First-principles data

SOGGA gives CMoNTi3 (Imm2, no. 44) a theoretical band gap of 0.0 eV.

RS-DDH predicts that I2Rb (C2/m, no. 12) (same cell size and shape as CsI2) has a theoretical band gap of 3.4 eV.

rSCAN predicts that Ba4SrTe5 (I4/mmm, no. 139) has a theoretical band gap of 1.9 eV.

DD-PBE0+SOC predicts that Be5Se2Te3 (I-4m2, no. 119) has a theoretical band gap of 2.5 eV.

SOGGA11 gives InN (F-43m) (+2% uniaxial strain along [110], other dimensions held) a theoretical band gap of 0.0 eV. As measured, unstrained InN (zincblende, F-43m) has a band gap of 0.61 eV (direct).

HSE predicts that BeCd3Se4 (I-42m) has a theoretical band gap of 2.1 eV.

DFT-LDA gives K2NaLiTe2 (P-4m2) a theoretical band gap of 2.3 eV.

HSE predicts that Nb2Ni (I4/mcm, no. 140) ((100) biaxial strain, ε = +2.4%) has a theoretical band gap of 0.0 eV.

vdW-DF-C09 predicts that Cd4SSe3 (Pmn21) has a theoretical band gap of 0.8 eV.

DFT-LDA gives Li2ScGaTe4 (I-4) a theoretical band gap of 1.4 eV.

TPSSh predicts that rutile germanium dioxide (P42/mnm, no. 136) (-2.25% biaxial strain parallel to (110), zero out-of-plane strain) has a theoretical band gap of 3.7 eV. Measurements on unstrained GeO2 (rutile, P42/mnm) find a band gap of 4.68 eV (10 K, optical absorption).

PBEsol+DMFT predicts that MoO6SiSn2 (R3, no. 146) has a theoretical band gap of 0.4 eV.

HSE predicts that Al2PAs (P-4m2) has a theoretical band gap of 1.9 eV.

r2SCAN+rVV10 gives FrRuF6 (R-3) a theoretical band gap of 2.1 eV.

mTASK gives Al2AsIn2P3 (P-4m2, no. 115) a theoretical band gap of 2.3 eV.

SOGGA gives indium phosphide (I4/m, no. 87) a theoretical band gap of 0.0 eV. When InP (F-43m) is measured, the band gap is 1.3 eV (300 K).

GGA-PBEsol predicts that Rb2MgThSe4 (P2/m) has a theoretical band gap of 1.8 eV.

r²SCAN predicts that MoP4Ta2W (Amm2, no. 38) has a theoretical band gap of 0.0 eV.

LDA+U predicts that K4ZnNiSe4 (C2/m) has a theoretical band gap of 0.3 eV.

BEEF-vdW gives CaMgO6ScW (Cm, no. 8) a theoretical band gap of 0.0 eV.

HSE gives indium niobate (I-4m2, no. 119) a theoretical band gap of 3.4 eV.

HSE gives C40 tantalum digermanide a theoretical band gap of 0.0 eV. Experimentally, it has a band gap of 0 eV (C40, a metal, no gap).

HISS gives AlFeLa2O6 (I4/m, no. 87) (remark: not the ground state) a theoretical band gap of 4.6 eV.

DD-r2SCANH predicts that BaCa2O3 (Immm, no. 71) has a theoretical band gap of 5.1 eV.

rSCAN predicts that GaIn3 (Pm-3m, no. 221) (same cell size and shape as In3Sn) has a theoretical band gap of 0.0 eV.

revTPSS predicts that Cd4SeTe3 (P3m1, no. 156) has a theoretical band gap of 0.6 eV.

r2SCAN+rVV10 predicts that Ba3GeO5 (P-43m, no. 215) has a theoretical band gap of 2.8 eV.

r2SCAN+rVV10 predicts that Ti4Ru3In (P4/mmm) has a theoretical band gap of 0.0 eV.

GW (G0W0@r2SCAN) predicts that Ir4S3OCl4 (P3m1) has a theoretical band gap of 2.1 eV.

LAK gives HgS3SeZn3 (Pmm2, no. 25) a theoretical band gap of 1.8 eV.

HSE gives chalcopyrite-type BeP2Si a theoretical band gap of 1.9 eV.

DFT-LDA gives Al4N3P (Pm, no. 6) a theoretical band gap of 0.6 eV.